DFT results

tetragonal Cd2HgS3 in No. 119 was studied in r2SCAN meta-GGA, where its lowest ω_opt(Γ) (< 0 if imaginary) equals 29.41 1/cm. In the lab, unstrained SnO2 (P42/mnm) shows a volume of 11.92 Å³/atom (diffraction). Within DFT-LDA, rutile tin dioxide (under uniaxial strain of -2% in the [001] direction) is found to have an atomic volume of 12.1 Å³ per atom. Experiment gives Ti2Se (Pnnm) a volume of 16.46 Å³/atom (diffraction). Within SevenNet-0 (machine-learned potential), trigonal Ti2Se in No. 164 is found to have an atomic volume of 18.0 Å³ per atom. SnSiGeO6 in P1 (-1.5% biaxial strain in the (001) plane) was studied in DFT (PBE), where its atomic volume equals 14.9 Å³ per atom. Ti7NiSi8 in Cm was studied in DFT (PBE), where its DOS near EF (about ±0.4 eV) equals 0.513 states/eV per atom. As measured, SiC (phase not stated) has a band gap of 2.86 eV (298 K, one of two polymorphs). Within GFN1-xTB (tight binding), hexagonal SiC (silicon carbide) in No. 187 is found to have a calculated bandgap of 2.25 eV. Ni2CoInSb in P3m1 was studied in DFT (PBEsol), where its density equals 9.093 g/cm³, its nearest-neighbor distance averaged over all atoms equals 2.471 Å, its lattice parameter a equals 4.103 Å, its lattice parameter c equals 5.171 Å and its average Co-site bond length (11 nearest neighbors) equals 2.656 Å. Within SevenNet-l3i5 (machine-learned potential), monoclinic ZrTi6N7 in No. 12 (+0.75% (001) biaxial strain) is found to have an atomic volume of 10.1 Å³ per atom.